Computed values

With r2SCAN, we obtain for Li4PtAg3AuSn3 (space group P3m1) a volume of 17 Å³/atom.

With r2SCAN, we obtain for Al3Cu2Er (space group P6/mmm) a volume of 16 Å³/atom.

Calculations on HfO12SnW2Y2 (space group Pc) with r2SCAN yield a volume of 12 Å³/atom.

With r2SCAN, we obtain for Au2C2NTi4 (space group P-3m1) a volume of 12 Å³/atom.

With r2SCAN, we obtain for BaNbO6RbZr (space group P4_2/mmc) a volume of 14 Å³/atom.

Calculations on CaGeO3 perovskite (space group Pnma) with r2SCANh yield a volume of 10 Å³/atom. As measured, it has a volume of 10.32 Å³/atom (diffraction).

Calculations on Ga4Pt4Si3Zn (space group P-42m) with r2SCAN yield a volume of 17 Å³/atom.

Calculations on As2Co4GaGe (space group Pm) with r2SCAN+rVV10 yield a volume of 13 Å³/atom.